Simulation summary

compound & space group & case & functional & remark & result & lab value \\
\hline
InBN2 & P-4m2 & - & PBE & - & theoretical largest spacing between adjacent energy levels near the Fermi level 0.682 eV; theoretical energy of the lowest unoccupied state relative to the highest occupied state 0.682 eV & - \\
Ga2Al3AsSb4 & Imm2 & (100) surface, 8.7 Å film & LDA & - & VBM depth below vacuum 4.83 eV & - \\
ScGa$_2$AlN$_4$ & P-42m & Sn$_\text{Al}$, 1 in 4 & PBE & - & a-axis lattice constant 4.671 Å; length of lattice vector c 4.613 Å; ⟨d⟩ from the doped site to its 4 NNs 2.143 Å; relative change in volume per atom 3.390 % & - \\
GdSc$_2$InO$_6$ & P-3m1 & - & r2SCAN & - & largest single-site spin moment (m$_{max}$) 6.794 μB & - \\
Ca$_2$TiSnO$_6$ & I4/m & - & SevenNet-l3i5+D3(BJ) (machine-learned potential) & - & maximum zone-centre vibrational frequency of the computational cell 797.7 cm⁻¹ & - \\
Al$_2$CS(11-20) surface & P3m1 & 6.9 Å film & PBEsol & - & electron affinity χ 3.41 eV & - \\
TiNbO4 & P21/c & - & MACE-MPA-0 (machine-learned potential) & - & atomic volume 11.6 Å³ per atom & - \\
In$_4$Se$_3$S & Cm & 2D slab, 1 layer & PBE+D3(BJ) & - & average distance from each atom to its closest neighbor 2.610 Å; vertical distance between the top and bottom atoms 5.429 Å; a-axis lattice constant 3.975 Å; unit-cell parameter b 6.879 Å & - \\
HfZrN2 & P-6m2 & (11-20) surface, 4.7 Å film & PBEsol & - & work function Φ 3.72 eV & - \\
Ti$_2$SSe$_3$ & P3m1 & H$_\text{i}^{×}$, 24-atom cell & PBE+D3(BJ) & - & DOS within ~0.4 eV of E$_F$ 0.341 states/eV per atom & - \\
Pb$_2$SnSeTe$_2$ & Cm & - & HSE06 & - & theoretical bandgap 0.80 eV & - \\
Mg2Hg2S3Se & R3m & (11-20) surface, 4.2 Å film & PBE & - & VBM depth below vacuum 6.04 eV & - \\
W$_2$C & P-31m & Ti$_\text{W}$, 5.56% Ti & r2SCAN & - & DOS within ~0.4 eV of E$_F$ 0.483 states/eV per atom & - \\
MgZnSe$_2$ & R3m & P$_\text{Se}$ (next to 3 Mg and 1 Zn), 7.14% P & PBEsol & - & a-axis lattice constant 4.063 Å; length of lattice vector c 20.25 Å; ⟨d⟩ from the doped site to its 4 NNs 2.437 Å; relative change in volume per atom -0.484 % & - \\
YGe$_2$NbO$_8$ & I-4 & Si$_\text{Ge}$ (site 1 of 2), 1 in 4 & PBEsol & - & substitutional energy -2.91 eV & - \\
demicheleite-(I) (BiSI) & Pnma & (010)-oriented surface, 8.3 Å film & LAK & - & theoretical bandgap 2.50 eV & bulk BiSI (Pnma): band gap = 1.5 eV (powder, room-temperature diffuse reflectance) \\
orthorhombic SiS2 & Ibam & Al substituting for Si, 1 in 16 & r2SCAN+D3(BJ) & - & substitutional energy 0.30 eV & - \\
Al$_2$B$_2$Sb$_3$P & Fmm2 & - & MACE-MPA-0 (machine-learned potential) & - & compression modulus 77 GPa & - \\
cubic K2SiF6 & Fm-3m & neutral K vacancy, 36-atom cell, from the pure elements & PBE & - & formation energy E$_f$ 6.89 eV & - \\
WNbGeSi3 & Pm & - & PBE & - & theoretical bandgap 0.00 eV & - \\
γ-Si3N4 & Fd-3m & Al substituting for Si (6-fold site), 1 in 12 & PBE & doubtful: the moment doesn't fit the electron count, so bands are partly filled on this k-mesh & theoretical largest spacing between adjacent energy levels near the Fermi level 3.039 eV; theoretical energy of the lowest unoccupied state relative to the highest occupied state 0.000 eV & undoped Si3N4 (c (cubic), Fd-3m): band gap = 4.8 eV \\
MgZnSn$_2$O$_6$ & R3 & Sn$_\text{Zn}^{×}$, 40-atom cell, from the pure elements & SevenNet-0 (machine-learned potential) & - & formation energy E$_f$ 1.66 eV & - \\
HfSSe & P3m1 & 2D slab, 1 layer & PBE+D3(BJ) & - & electron affinity χ 5.00 eV & - \\
NbMo$_3$CN$_3$ & P3m1 & Nb$_\text{Mo}^{×}$ (site 1 of 3), 32-atom cell & r2SCAN & doubtful: the average over energy may be far from the value at the Fermi level itself, and can even change the other way & DOS within ~0.4 eV of E$_F$ 0.318 states/eV per atom & - \\